Computed values

## BaFe2TiO6 in #146
DFT-PBEsol results
remark: doubtful
theoretical energy gap: 0.69 eV

## Ga3Sc2InN6 in #156
PET-OMat-S+D3(BJ) (machine-learned potential) results
B0: 200 GPa

## face-centered cubic Pd
DFT-PBE results
DOS near EF (about ±0.2 eV): 2.120 states/eV per atom
average band velocity magnitude at EF: 2.940 10⁵ m/s

## Al2GaP3 in #9
HSE06@PBE results
theoretical energy gap: 2.30 eV

## β-MoSi2 in #180
DFT-HSE06 results
theoretical energy gap: 0.53 eV

## InGa3Al2P2As4 in P1
DFT-r2SCAN results
theoretical Eg (direct): 1.546 eV

## Sb2SSeTe in #160, -0.75% biaxial strain in the (0001) plane
PBE+D3(BJ) results
strain-induced change in total energy: 0.887 meV/atom
average in-plane stress (tensile positive): -0.697 GPa

## Ga2SbBN4 in #187, on the lattice of Ga2AlBN4
DFT-PBEsol results
DOS near EF (about ±0.2 eV): 0.199 states/eV per atom

## LiNbO2 in #194, at 1.5 GPa
mBJ results
theoretical energy gap: 1.90 eV

## zinc-blende InP in #216
DFT-r2SCAN results
remark: without LO-TO splitting
maximum zone-center phonon frequency (no LO-TO splitting): 296 1/cm
experiment: highest zone-centre phonon 306.9 cm⁻¹ (zinc blende (B3), confocal micro-Raman)

## SnSi5C6 in #8, -3% biaxial strain in the (001) plane
DFT-PBE results
longest C bond length in the first coordination shell: 2.115 Å
ε⊥ (normal to the (001) plane): 0.769 %

## MoAg in #65, +2% biaxial strain in the (100) plane
DFT-PBE results
ρ: 10.22 g/cc
average nearest-neighbor distance ⟨dNN⟩: 2.656 Å
ε⊥ (normal to the (100) plane): -3.212 %

## TiCo2Al in #123, +1% biaxial strain in the (001) plane
SevenNet-l3i5 (machine-learned potential) results
average volume per atom: 12.6 A^3/atom

## Ba2FeB2O6 in P21/c
PBE+U results
max. atomic spin moment ms: 3.740 Bohr magnetons

## H2FeSeO5 in #15
DFT-HSE06 results
theoretical energy gap: 2.11 eV

## Ta4Mo2RuCo in #166, -2% biaxial strain in the (0001) plane
DFT-PBEsol results
ε⊥ (normal to the (0001) plane): 2.051 %